First-principles data

When ordered GaP<sub>0.75</sub>Sb<sub>0.25</sub> in Amm2, No. 38 (at the lattice parameters of In<sub>4</sub>P<sub>3</sub>Sb) is calculated with SevenNet-l3i5 (machine-learned potential), the bulk modulus K is 12 GPa.
When VTa<sub>2</sub>C<sub>3</sub> in P-3m1, No. 164 is calculated with r²SCAN, the cell volume per atom is 10.5 Å³/atom.
When VCo<sub>4</sub>Si<sub>10</sub> in I4/mmm, No. 139 is calculated with GGA-PBE, the cell volume per atom is 13.4 Å³/atom.
We ran PET-OMat-S (machine-learned potential) on VNbSiN in R3m, No. 160 and found that its cell volume per atom is 12.8 Å³/atom.
We ran r²SCAN on NbMo<sub>3</sub>Se<sub>8</sub> in P-6m2, No. 187 (remark: doubtful: it includes the strain energy of another functional's geometry) and found that its formation enthalpy is -0.78 eV atom⁻¹.
We ran GGA-PBEsol on ordered HfGe<sub>0.5</sub>Sn<sub>0.5</sub> in R3m, No. 160 and found that its cell volume per atom is 21.8 Å³/atom.
We ran PBE+U on HfSn<sub>2</sub>GeO<sub>8</sub> in Imm2, No. 44 and found that its directionally averaged hole effective mass (harmonic mean) is 1.653 m0.
We ran Tersoff (force field) on ordered Si<sub>0.5</sub>Ge<sub>0.5</sub> in R-3m, No. 166 (+2% [11-20] uniaxial strain) (remark: without LO-TO splitting) and found that its maximum zone-center phonon frequency (no LO-TO splitting) is 500 cm⁻¹. As measured, Si0.5Ge0.5 (diamond-type random alloy, Fd-3m) has a highest zone-centre phonon of 490 cm⁻¹ (film, 300 K, Raman scattering).
We ran DFT-LDA on LiPbI3 in Pm-3m and found that its bulk modulus K is 20 GPa.
We ran MACE-MPA-0 (machine-learned potential) on TaCr<sub>5</sub>N<sub>6</sub> in C2/m, No. 12 and found that its lowest optical phonon frequency at Γ (imaginary shown as negative) is 76.21 cm⁻¹.
When Zr<sub>2</sub>AlN<sub>3</sub> in C2/m, No. 12 (at the lattice parameters of Zr<sub>2</sub>VN<sub>3</sub>) is calculated with GGA-PBEsol, the electronic DOS in a window of about ±0.4 eV centered on the Fermi energy is 0.180 states/eV per atom.
We ran rigid-ion Morse (force field) on cubic BaZrO<sub>3</sub> (initial symmetry P4mm) and found that its G<sub>Hill</sub> is 104.3 GPa, its polycrystalline Young's modulus (Hill) is 262.3 GPa, its stiffness matrix element C11 is 375.9 GPa, its stiffness matrix element C12 is 82.81 GPa, its stiffness matrix element C44 is 82.80 GPa and its total-energy difference E − E_Pm-3m is 0.00 meV per atom. When it is measured, the shear modulus is 103 GPa and the Young's modulus is 243 GPa.